Formula & Space group & Case & Method & Static refractive index in the independent-particle approximation & Independent-particle birefringence Δn in the long-wavelength limit & lab value \\
\hline
KCuHfS$_3$ & Cmcm & gap: HSE06, wavelength: 589, thickness: 500 & r²SCAN with independent particles and HSE06's gap, at long wavelengths & 2.54 & 0.360 & - \\
pyrochlore lutetium stannate & - & gap: G0W0, wavelength: 589, thickness: 500 & r²SCAN with independent particles and G0W0's gap, at long wavelengths & 1.93 & 0.000 & - \\
wolframite-type MgWO4 & P2/c & gap: HSE06, wavelength: 589, thickness: 500 & r²SCAN+U with independent particles and HSE06's gap, at long wavelengths & 2.09 & 0.102 & refractive index 2.016 (at 1064 nm, middle principal value, prisms) \\
InAsSe & Pnma & gap: HSE06, wavelength: 589, thickness: 500 & r²SCAN with independent particles and HSE06's gap, at long wavelengths & 2.96 & 0.141 & - \\
tetragonal yttrium(III) phosphate & - & gap: HSE06, wavelength: 589, thickness: 500 & r²SCAN with independent particles and HSE06's gap, at long wavelengths & 1.73 & 0.073 & refractive index 1.72, size of the birefringence 0.095 (xenotime, at 589 nm) \\
Ag$_2$SiS$_3$ & Cmc2$_1$ & gap: HSE06, wavelength: 589, thickness: 500 & r²SCAN with independent particles and HSE06's gap, at long wavelengths & 2.44 & 0.030 & - \\
alpha-lithium aluminium oxide & - & gap: G0W0, wavelength: 150, thickness: 500 & r²SCAN with independent particles and G0W0's gap, at long wavelengths & 1.62 & 0.018 & LiAlO2 (orthorhombic, Pna21): refractive index 1.604 (at 589 nm, least principal value) \\
CaB2C6 & Fmm2 & gap: HSE06, wavelength: 589, thickness: 500 & r²SCAN with independent particles and HSE06's gap, at long wavelengths & 3.04 & 1.509 & - \\
O'3-sodium nickel dioxide & - & gap: own, wavelength: 589, thickness: 500 & r²SCAN+U with independent particles and r²SCAN+U's gap, at long wavelengths & 2.53 & 0.707 & - \\